ordered Zr0.25Hf0.75O2 in Immm by LAK => hole effective mass (harmonic mean over directions) 1.952 m0
ordered W0.25Mo0.75O3 in Pm, -0.5% (001) biaxial strain by rev-vdW-DF2 => hole effective mass (harmonic mean over directions) 1.801 m0, E_strained − E_unstrained 0.582 meV/atom, average in-plane stress (σxx + σyy)/2 (tensile > 0) -1.359 GPa
Ga2AlPAs2 in I-4m2 by LDA => hole effective mass (harmonic mean over directions) 0.173 m0
PbZnSSe in P3m1 by PBE+U => hole effective mass (harmonic mean over directions) 0.565 m0
ordered PbHf0.5Ti0.5S3 in Pmm2 by PBEsol+U (remark: doubtful: it relaxed to a cell whose proportions differ from the given one's by over 8%) => hole effective mass (harmonic mean over directions) 0.630 m0
Sn3SSe5 in P3m1 by rev-vdW-DF2 => hole effective mass (harmonic mean over directions) 0.704 m0
ordered KCuSe0.5Te0.5 in P4mm by PBEsol (remark: doubtful) => hole effective mass (harmonic mean over directions) 0.268 m0
ordered Ge0.2Si0.8C in Cm by PBE => hole effective mass (harmonic mean over directions) 0.467 m0
InGa3Al2N6 in Pm, +2% uniaxial deformation along [010] by PBEsol (remark: doubtful) => hole effective mass (harmonic mean over directions) 0.474 m0
YSc2AlN4 in P2/m by PBE => hole effective mass (harmonic mean over directions) 0.326 m0
InGaAlP3 in P3m1 by PBEsol => hole effective mass (harmonic mean over directions) 0.237 m0
3R-tungsten disulfide in R3m, +2% uniaxial deformation along [0001] by LDA => hole effective mass (harmonic mean over directions) 0.695 m0, E_strained − E_unstrained 0.791 meV/atom, uniaxial normal stress (compression negative) 0.693 GPa [measured: WS2 (single layer, P63/mmc): hole mass = 0.4 m_e (monolayer, film, 110 K, ARPES)]
CsRbGe2Br6 in Pm by LDA (remark: doubtful) => hole effective mass (harmonic mean over directions) 2.942 m0
In2ScAlO6 in Cm, -3% uniaxial deformation along [100] by PBE => hole effective mass (harmonic mean over directions) 2.507 m0, E_strained − E_unstrained 2.964 meV/atom, uniaxial normal stress (compression negative) -2.590 GPa
ordered Mg0.5Cd0.5Te in P3m1, -0.75% (0001) biaxial strain by r2SCAN => hole effective mass (harmonic mean over directions) 0.350 m0
ordered Mg0.6Zn0.4O in C2/m, +1.6% (001) biaxial strain by PBE+D4 (remark: doubtful) => hole effective mass (harmonic mean over directions) 0.982 m0
ordered Mg0.25Cd0.5Zn0.25S in P3m1, uniaxial ε_[1-100] = +2%, ε⊥ = 0 by PBEsol => hole effective mass (harmonic mean over directions) 0.443 m0, E_strained − E_unstrained 2.126 meV/atom, uniaxial normal stress (compression negative) 1.730 GPa
ordered MgS0.25Se0.25Te0.5 in P1 by r²SCAN+D4 (remark: doubtful) => hole effective mass (harmonic mean over directions) 0.684 m0
cubic calcium titanate in Pm-3m by PBEsol (remark: doubtful) => hole effective mass (harmonic mean over directions) 1.116 m0
Na3F2Cl in C2/c by PBE (remark: doubtful) => hole effective mass (harmonic mean over directions) 2.666 m0
delta-MgB2H8, -1% (100) biaxial strain by LDA => hole effective mass (harmonic mean over directions) 1.935 m0
Cs2NaBiF6 in Fm-3m by LDA => hole effective mass (harmonic mean over directions) 5.200 m0, G_VRH 22.40 GPa, Young's modulus (Voigt–Reuss–Hill average) 57.83 GPa, C11 86.77 GPa, C12 25.80 GPa
AgCu2Br3 in Cmcm by PBEsol (remark: doubtful) => hole effective mass (harmonic mean over directions) 1.822 m0
Cs2HfF6 in Fm-3m, at 5 GPa by mBJ+SOC (remark: doubtful) => hole effective mass (harmonic mean over directions) 5.927 m0